Calculated properties

According to SCAN, Si4Ge3C (space group P-43m) (+2% uniaxial strain along [111]) has a computed band gap of 0.00 eV. According to PBE, Ru2CoNi (space group No. 47) has a formation energy of 0.17 eV/atom. According to PBEsol, Cu2SiO4 (space group No. 141) ([001] axis strained uniaxially by +0.75%) has a volume of 10.6 Å³/atom. At the Tersoff (force field) level, 4H-SiC ([0001] axis strained uniaxially by -1.6%) shows a lowest optical phonon at the zone centre (negative if imaginary) of 212.9 cm⁻¹. According to HSE06, CrTiNbN3 (space group No. 164) has a largest spin moment on one atom of 2.647 μB. At the mBJ level, SnPb2O6 (space group No. 12) shows an electron effective mass of 0.20 m_e. According to HSE06@PBE, a 2D sheet of AsP (under an in-plane biaxial strain of +0.75%) has a computed band gap of 1.32 eV. At the PBEsol level, CoGe (space group P63/mmc) shows a density of states within about 0.2 eV of the Fermi level of 0.940 states/eV per atom and an energy relative to the P213 structure of 547.4 meV/atom. At the LDA level, Pd2AuAg (space group No. 225) shows a volume of 15.3 Å³/atom. At the PET-MAD-S 1.6 (machine-learned potential) level, cubic ScN ([110] axis strained uniaxially by +2.4%) shows a volume of 11.4 Å³/atom. As measured, unstrained ScN (Fm-3m) has a volume of 10.94 Å³/atom (diffraction). According to PET-OMat-S (machine-learned potential), MnPt5Ni6 (space group No. 123) (+2% equibiaxial strain in (001), other strain components zero) has an energy relative to the unstrained cell of 14.09 meV/atom and a mean in-plane stress, positive in tension of 8.171 GPa. At the PET-OMat-S (machine-learned potential) level, Cd3MnO4 (space group No. 221) ([001] axis strained uniaxially by -1.5%) shows a volume of 13.1 Å³/atom. At the RPBE level, Al (space group No. 229) (remark: doubtful: it includes the strain energy of another functional's geometry) shows an energy relative to the fcc structure of 106.3 meV/atom. At the PBE level, GaBi (space group No. 194) shows a formation energy of 0.11 eV/atom. At the PBEsol level, Ti8Si5Ge3 (space group No. 6) ([010] axis strained uniaxially by +2%) shows a density of states within about 0.4 eV of the Fermi level of 0.694 states/eV per atom, an energy relative to the unstrained cell of 2.603 meV/atom and a uniaxial stress, positive in tension of 2.342 GPa. According to WC, Ba2ZnOsO6 (space group Fm-3m) (at 3 GPa) has a density of states within about 0.2 eV of the Fermi level of 0.483 states/eV per atom, a spin polarisation near the Fermi level of 75.23 % and a largest spin moment on one atom of 1.091 μB. At the WC level, CsMgF3 (space group No. 221) ([111] axis strained uniaxially by -1.5%) shows an electron effective mass of 0.43 m_e. At the MEAM (force field) level, MnFeCo6 (space group No. 123) shows an elastic constant C44 of 103.1 GPa. According to PBE, AgLi7O4 (space group No. 166) has a density of 2.377 g/cm³, a mean distance to the nearest neighbour of 1.830 Å, a lattice constant a of 6.008 Å, a lattice constant c of 14.78 Å and a mean distance from the Li site to its 2 nearest neighbours of 1.815 Å. At the PBEsol level, B2 RuAl (space group No. 221) (remark: doubtful) shows a mean Fermi velocity of 5.633 10⁵ m/s. According to EAM (force field), CoAgCuPd (space group No. 156) (+1.6% equibiaxial strain in (0001)) has a volume of 15.9 Å³/atom. According to GW (G₀W₀@PBE), KNbO3 (space group Amm2) (+3% shear strain between [001] and [010]) has a computed band gap of 3.36 eV. According to LAK, Sr2ZrTiO6 (space group No. 123) (remark: doubtful) has an electron effective mass of 0.78 m_e. At the PW91 level, W3Mo5N8 (space group P-3m1) (remark: doubtful: it includes the strain energy of another functional's geometry) shows a formation energy of -0.37 eV/atom.